Calculated properties

PBE0 run on monoclinic Sn2Ge2SSe3 in Pm, +2.4% (001) biaxial strain, out-of-plane dimension fixed finished: calculated band gap = 1.85 eV
optB88-vdW run on trigonal Ti2VCN2 in P-3m1, uniaxially strained by -0.8% along [0001] (remark: doubtful) finished: average DOS within approximately ±0.2 eV of the Fermi level = 0.472 states/eV per atom
LDA run on monoclinic GaAlSb2 in Cm, uniaxially strained by +0.8% along [001] (remark: doubtful: the gap is so narrow that the bands may be inverted) finished: hole conductivity effective mass (directional harmonic mean) = 0.115 mₑ
GGA-PBEsol run on rutile TiO2 in P42/mnm, -0.75% biaxial strain in the (100) plane finished: atomic volume = 10.3 Å3/atom [experiment: unstrained TiO2 (P42/mnm): volume = 10.39 Å³/atom (300 K, diffraction)]
WC run on rhombohedral Pb4C3Ge in R3m finished: average DOS within approximately ±0.2 eV of the Fermi level = 0.216 states/eV per atom
GGA-PBE run on monoclinic Cs2PdI2F4 in C2/m (remark: doubtful) finished: me* = 0.20 mₑ
r²SCAN+rVV10 run on hexagonal GST-147 in P-3m1, under biaxial strain of -1.2% in the (0001) plane finished: lattice strain perpendicular to the (0001) planes = 1.313 %
MACE-MPA-0 (machine-learned potential) run on VMnP in P4/nmm, +1% biaxial strain in the (110) plane finished: strain energy = 3.244 meV/atom, half-trace of the in-plane stress tensor (compression negative) = 4.304 GPa
r²SCAN run on tetragonal zirconium diselenide (ZrSe2) in P42/nmc finished: mass per unit volume = 5.714 g/cc, mean nearest-neighbour distance = 2.680 angstrom, unit-cell edge length a = 4.636 angstrom, lattice parameter c = 6.737 angstrom, minimum nearest-neighbour distance for Zr = 2.680 angstrom [experiment: ZrSe2 (P-3m1): density = 5.47 g/cm³]
SevenNet-l3i5 (machine-learned potential) run on tetragonal GeZrO4 in P-4m2 finished: heat of formation = -2.22 eV per atom
GGA-PBEsol run on monoclinic Pd2Ni2GeSi3 in Pm, under biaxial strain of +0.5% in the (001) plane finished: atomic volume = 13.6 Å3/atom
r²SCAN+D3(BJ) run on gamma-gallium selenide, under biaxial strain of -1% in the (0001) plane finished: hole conductivity effective mass (directional harmonic mean) = 0.334 mₑ, strain energy = 2.115 meV/atom, half-trace of the in-plane stress tensor (compression negative) = -1.321 GPa [experiment: GaSe (phase not stated): hole mass = 0.5 m_e (density-of-states, approximate value, p-type, Hall constant)]
r²SCAN run on Sb in P6/mmm finished: atomic volume = 28.7 Å3/atom [experiment: Sb (R-3m): volume = 30.14 Å³/atom (diffraction)]
PET-OMAD-S (machine-learned potential) run on orthorhombic LiCuBr2 in Pmn21 (remark: without LO-TO splitting) finished: maximum zone-center phonon frequency (no LO-TO splitting) = 334 cm-1
LDA run on tetragonal TaMoN2 in P4/mmm (remark: doubtful) finished: average DOS within approximately ±0.2 eV of the Fermi level = 0.548 states/eV per atom, mean Fermi velocity ⟨vF⟩ = 6.157 10⁵ m/s
GGA-PBEsol run on orthorhombic NbNi3 in Pmmn, under biaxial strain of +1.2% in the (010) plane finished: average DOS within approximately ±0.2 eV of the Fermi level = 0.650 states/eV per atom, strain energy = 4.088 meV/atom, half-trace of the in-plane stress tensor (compression negative) = 4.894 GPa
PET-MAD-S 1.6 (machine-learned potential) run on rhombohedral ScInO3 in R3c, +2.4% (0001) biaxial strain, out-of-plane dimension fixed finished: strain energy = 19.00 meV/atom, half-trace of the in-plane stress tensor (compression negative) = 9.916 GPa
GGA-PBEsol run on Ti8C5 in R-3m, +0.5% biaxial strain in the (11-20) plane finished: lattice strain perpendicular to the (11-20) planes = -0.241 %
GGA-PBE run on trigonal GaAlNSb in P3m1 finished: average DOS within approximately ±0.2 eV of the Fermi level = 0.372 states/eV per atom
GGA-PBE run on Mn2Fe2PtNi5 in P4mm, +1% uniaxial strain along [001] finished: average transverse strain = -0.435 %
GGA-PBE run on cubic In3GaN4 in P-43m (remark: doubtful: it includes the strain energy of another functional's geometry) finished: heat of formation = 0.03 eV per atom
GGA-PBE run on orthorhombic Hf3Mo2N5 in Immm, using the Hf3Ti2N5 cell parameters finished: mean nearest-neighbour distance = 2.205 angstrom, average distance from the Mo site to its 6 nearest neighbors = 2.240 angstrom
MACE-MPA-0 (machine-learned potential) run on orthorhombic Ta2W2Mo in Fmm2, uniaxially strained by -2.4% along [001] finished: strain energy = 7.991 meV/atom, σ (uniaxial, tension positive) = -6.362 GPa
GGA-PBEsol run on tetragonal titanium diselenide (TiSe2) in P42/nmc, under 8 GPa pressure finished: unit-cell edge length a = 4.303 angstrom, lattice parameter c = 6.184 angstrom, mass per unit volume = 5.970 g/cc, mean nearest-neighbour distance = 2.502 angstrom, average distance from the Se site to its 2 nearest neighbors = 2.502 angstrom [experiment: TiSe2 (hexagonal, P-3m1) at ambient pressure: density = 5.26 g/cm³]